Simulation summary

Q: What does DFT (PBEsol) give for BaAl2Si2 (space group P-3m1, trigonal) (remark: doubtful)?
A: The ρ(300 K) is 61 μΩ cm.

Q: What does DFT (PBEsol) give for LaCo2B2 (space group I4/mmm)?
A: The ρ(300 K) is 21 μΩ cm.
Experimentally, it has a resistivity of 70 μΩ cm (polycrystal, 300 K, DC four-probe).

Task: estimate the DFT (r2SCAN) result for HfTiNS (space group R3m, rhombohedral).
Answer: ρ(300 K) 39 μΩ cm

Task: estimate the DFT (r2SCAN) result for Hf2Al (space group P63/mmc, hexagonal) (on the lattice of Nb2Al).
Answer: ρ(300 K) 38 μΩ cm

Task: estimate the DFT (r2SCAN) result for RuO2 (space group P42/mnm) (+2% biaxial strain in the (110) plane).
Answer: ρ(300 K) 32 μΩ cm
As measured, unstrained RuO2 (P42/mnm) has a resistivity of 35.2 μΩ cm (295 K).

Task: estimate the DFT (PBEsol) result for W2RuCuAl8 (space group P312, trigonal) (remark: doubtful).
Answer: ρ(300 K) 196 μΩ cm

Task: estimate the DFT (PBEsol) result for SrMg2PtGa (space group I4mm).
Answer: ρ(300 K) 15 μΩ cm

Q: What does DFT (r2SCAN) give for LaCuAl (space group P-62m, hexagonal)?
A: The ρ(300 K) is 110 μΩ cm.

Q: What does DFT (PBEsol) give for ordered Mg0.5Zn0.5La (space group Fm-3m, cubic)?
A: The ρ(300 K) is 54 μΩ cm.

Q: What does DFT (r2SCAN) give for YPdGe2 (space group R-3m)?
A: The ρ(300 K) is 23 μΩ cm.

Task: estimate the DFT (r2SCAN) result for YCuSi (space group P-62m, hexagonal) (remark: doubtful).
Answer: ρ(300 K) 56 μΩ cm

Q: What does DFT (r2SCAN) give for Hf2Nb2VN5 (space group P3m1)?
A: The ρ(300 K) is 46 μΩ cm.

Task: estimate the DFT (r2SCAN) result for NbTa2C2 (space group R-3m, rhombohedral) (on the lattice of NbV2C2).
Answer: ρ(300 K) 10 μΩ cm

Q: What does DFT (r2SCAN) give for MgYInCu (space group F-43m, cubic) (on the lattice of MgYAgCu)?
A: The ρ(300 K) is 16 μΩ cm.

Q: What does DFT (PBEsol) give for Ti6AuTe2 (space group P-62m, hexagonal)?
A: The ρ(300 K) is 62 μΩ cm.

Task: estimate the DFT (r2SCAN) result for MoPtZn (space group P4mm, tetragonal) (remark: doubtful).
Answer: ρ(300 K) 38 μΩ cm